C4H10ClN (Pnma): theory against experiment

Volume. Experiment gives 9.74 Å³/atom (200 K, diffraction). Calculations give 8.83 Å³/atom with r2SCAN+rVV10.